{"compound": "tetragonal IrAl8", "space_group": "I4/mmm, no. 139", "system": "biaxial ε_∥ = -1.5%, (110) plane", "method": "DFT (PBEsol)", "density of states within about 0.2 eV of the Fermi energy [states/eV per atom]": 0.434, "elastic strain energy [meV per atom]": 4.378, "direction-averaged in-plane stress σ_ip (positive for tension) [GPa]": -3.349}
{"compound": "monoclinic Ga5NAs3Sb", "space_group": "Cm, no. 8", "system": "keeping the In5NAs3Sb lattice", "method": "r2SCAN meta-GGA", "remark": "doubtful: a control may not isolate what it is meant to, or may not be quite as described", "density of states within about 0.2 eV of the Fermi energy [states/eV per atom]": 0.161}
{"compound": "tetragonal InBi", "space_group": "P4/nmm, no. 129", "system": "under biaxial strain of +4.5% in the (100) plane, other dimensions fixed", "method": "r2SCAN meta-GGA", "density of states within about 0.2 eV of the Fermi energy [states/eV per atom]": 0.312, "elastic strain energy [meV per atom]": 22.42, "direction-averaged in-plane stress σ_ip (positive for tension) [GPa]": 2.287}
{"compound": "MnP-type PdGe", "system": "at p = 5 GPa", "method": "r2SCAN meta-GGA", "density of states within about 0.2 eV of the Fermi energy [states/eV per atom]": 0.225}
{"compound": "InB2", "space_group": "P6/mmm", "method": "HSE06 hybrid DFT", "density of states within about 0.2 eV of the Fermi energy [states/eV per atom]": 0.221, "⟨v_F⟩ [10⁵ m/s]": 15.50}
{"compound": "L10 FeNi", "space_group": "P4/mmm, no. 123", "method": "r2SCAN meta-GGA", "density of states within about 0.2 eV of the Fermi energy [states/eV per atom]": 0.556, "⟨v_F⟩ [10⁵ m/s]": 5.450, "spin polarization around the Fermi energy [%]": -53.53, "maximum local spin moment [μB]": 2.841, "observed": "FeNi (alloy, Fm-3m): ordered moment 2.6 μB (for Fe, neutron diffuse scattering)"}
{"compound": "orthorhombic HfZr5GaSb2", "space_group": "Amm2, no. 38", "system": "under biaxial strain of -3% in the (001) plane, other dimensions fixed", "method": "HISS+SOC", "density of states within about 0.2 eV of the Fermi energy [states/eV per atom]": 0.252}
{"compound": "tetragonal Ir5Cu", "space_group": "P4/mmm, no. 123", "method": "optPBE-vdW", "density of states within about 0.2 eV of the Fermi energy [states/eV per atom]": 1.008, "Hill-averaged shear modulus G_H [GPa]": 157.2, "polycrystalline Young's modulus (Hill) [GPa]": 397.2, "elastic tensor component C11 [GPa]": 548.9, "elastic tensor component C12 [GPa]": 144.8, "elastic tensor component C13 [GPa]": 193.4}
{"compound": "rhombohedral La2Rh3Cd", "space_group": "R-3m, no. 166", "method": "vdW-DF3-opt1", "density of states within about 0.2 eV of the Fermi energy [states/eV per atom]": 0.618}
{"compound": "tetragonal Ti5WMn4", "space_group": "P4/mmm, no. 123", "method": "TASK", "density of states within about 0.2 eV of the Fermi energy [states/eV per atom]": 1.057}
{"compound": "cubic TaCo2", "space_group": "Fd-3m, no. 227", "method": "AM05", "density of states within about 0.2 eV of the Fermi energy [states/eV per atom]": 1.399, "spin polarization around the Fermi energy [%]": -15.71, "maximum local spin moment [μB]": 0.300}
{"compound": "orthorhombic HfRh5", "space_group": "Cmmm, no. 65", "system": "biaxial ε_∥ = -1.5%, (100) plane", "method": "MS-PBEl", "density of states within about 0.2 eV of the Fermi energy [states/eV per atom]": 1.033}